When ClFPb [F-43m, no. 216] is calculated with AM05, the orientationally averaged electronic relative permittivity ε<sub>r</sub>,∞ is 4.056, the n<sub>avg</sub> (long-wavelength limit, mean over directions) is 2.014 and the n<sub>e</sub> − n<sub>o</sub> is 0.000. As measured, ClFPb (P4/nmm) has a refractive index of 2.15 (single crystal, at 420 nm). When FePt<sub>2</sub> [I4/mmm, no. 139] is calculated with DFT (PBEsol), the near-Fermi-level density of states (DOS, window half-width ≈ 0.2 eV) is 0.722 states/eV per atom, the mean Fermi velocity ⟨v<sub>F</sub>⟩ is 5.135 10⁵ m/s, the spin polarization near the Fermi level is -28.66 % and the highest spin moment of any atom is 3.011 Bohr magnetons. We ran PBE+D3(BJ) on MoReS<sub>8</sub>W<sub>2</sub> [Pmm2, no. 25] and found that its formation energy is -0.82 eV per atom. We ran DFT (PBEsol) on CaNb<sub>2</sub>O<sub>6</sub>Pb [Amm2, no. 38] and found that its near-Fermi-level density of states (DOS, window half-width ≈ 0.2 eV) is 0.324 states/eV per atom and its energy relative to the P4mm phase is -11.33 meV per atom. When Cd3SnSe3Te [P3m1] is calculated with PBEsol+D3(BJ), the mean atomic volume is 30.3 Å^3/atom. When BiI<sub>8</sub>Nb [C2/m, no. 12] is calculated with MS2, the computed lowest direct bandgap is 0.366 eV. We ran DFT (PBE) on Ge<sub>4</sub>O<sub>12</sub>TiZr [C2, no. 5] (remark: doubtful) and found that its reciprocal of the direction-averaged inverse hole effective mass is 2.535 mₑ. We ran PET-OMat-S (machine-learned potential) on CaGe<sub>4</sub>Ni<sub>4</sub>Zr [C2/m, no. 12] (biaxially strained by +1% in the (100) plane) and found that its mean atomic volume is 15.9 Å^3/atom. When beta-Ge<sub>2</sub>Hg<sub>3</sub>K<sub>2</sub>S<sub>8</sub> is calculated with r²SCAN+D3(BJ), the mean atomic volume is 25.7 Å^3/atom. As measured, it has a volume of 25.76 Å³/atom (293 K, diffraction). When Co<sub>3</sub>Fe<sub>2</sub>Pt [Cmmm, no. 65] (-2% strain applied along the [001] axis) is calculated with MACE-MPA-0 (machine-learned potential), the energy difference ΔE with respect to the unstrained lattice is 1.449 meV per atom and the tension-positive uniaxial stress is -1.953 GPa. We ran DFT (PBEsol) on a sheet of TiSnSe4 (+0.75% biaxial strain in its plane) (remark: doubtful) and found that its near-Fermi-level density of states (DOS, window half-width ≈ 0.2 eV) is 0.229 states/eV per atom. When BaOSZn [Cmcm, no. 63] (-3% strain applied along the [100] axis) is calculated with HSE06 hybrid DFT, the computed lowest direct bandgap is 3.808 eV.